Formula & Symmetry & Case & Functional & Remark & Result & experiment \\
\hline
FeC2N2S2 & C2/m, no. 12 & - & PBEsol+SOC & not the ground state & magnetization M 0.57 μ_B/atom & - \\
Li2TlBiO4 & I-42m, no. 121 & - & MACE-MPA-0 (machine-learned potential) & - & elastic tensor component C44 23.75 GPa; ν (Hill average) 0.388; longitudinal wave velocity of the polycrystalline aggregate 3.052 km/s; S-wave velocity of the polycrystalline material 1.307 km/s; Debye temperature ΘD from the average sound velocity 181.9 K & - \\
Rb2SeBr4 & I4/mmm, no. 139 & under biaxial strain of -1% in the (110) plane & DFT-HSE06 & - & computed band gap 2.89 eV & - \\
Ba2MgN6C6O6 & R-3, no. 148 & - & DFT-r2SCAN & - & lowest optical phonon frequency at Γ (imaginary shown as negative) 84.87 cm⁻¹ & - \\
Nb3Mn & Cmmm & - & HSE03 & without LO-TO splitting & highest Γ-point phonon frequency 255 cm⁻¹ & - \\
Mo2NiRh & Cmmm & - & PET-OMat-S (machine-learned potential) & - & formation enthalpy -0.07 eV/atom & - \\
Ti3MnFe2 & P4/mmm & at 8 GPa & PBEsol+DMFT & - & largest persistent d-electron local moment in the paramagnet 0.395 μB; maximum short-time (τ = 0) d-shell moment 1.891 μB; m*/m_band 1.379 & - \\
ordered In0.25Ga0.5Al0.25Sb0.5As0.5 & Cm, no. 8 & - & DFT-HSE06 & - & unit-cell edge length a 14.04 angstrom; unit-cell parameter b 4.262 angstrom; lattice constant c 7.391 angstrom; density 5.138 g/cm^3; mean nearest-neighbor separation 2.536 angstrom; lattice angle β of the conventional cell 99.76 deg & - \\
LiPd2Sn & Fm-3m, no. 225 & - & DFT-PBEsol & - & mean atomic volume 15.3 Å^3/atom & volume = 15.36 Å³/atom (diffraction) \\
Hf2SnS6 & C2/m & - & HSE06+D3(BJ) & - & orientationally averaged effective hole mass (harmonic average) 0.588 m0; GH 28.55 GPa; VRH Young's modulus 70.45 GPa; ν (Hill average) 0.234 & - \\
Zr2CN4 & P-3m1 & - & DD-RSH-CAM & - & computed Eg (direct) 3.737 eV & - \\
Ba9Te2Se & C2/m, no. 12 & - & PET-OMAD-S (machine-learned potential) & - & S-wave velocity of the polycrystalline material 1.203 km/s; Debye temperature ΘD from the average sound velocity 105.7 K & - \\
ordered Mg0.75Zn0.25S & R-3m, no. 166 & - & DFT (LDA) & doubtful: it includes the strain energy of another functional's geometry & formation enthalpy -1.34 eV/atom & - \\
Ba4CuAg7 & Fmm2, no. 42 & - & HSEsol & - & computed band gap 0.00 eV & - \\
Sr2P & I41/amd, no. 141 & - & DFT (LDA) & - & electronic DOS in a window of about ±0.2 eV centered on the Fermi energy 0.800 states/eV per atom & - \\
SnHg4Se5 & I-4, no. 82 & - & DFT (LDA) & - & average electron effective mass 0.49 m0 & - \\